First-principles data

As measured, BiNbO4 (P-1) has an optical gap of 3.36 eV (at an unstated temperature, by diffuse reflectance, on a polycrystal). HSE06@PBE gives triclinic bismuth orthoniobate a calculated E_gap of 4.2 eV.

GW (G0W0@PBEsol) gives lithium niobite (P6₃/mmc) (+3% biaxial strain in the (0001) plane, other dimensions held) a calculated E_gap of 2.1 eV.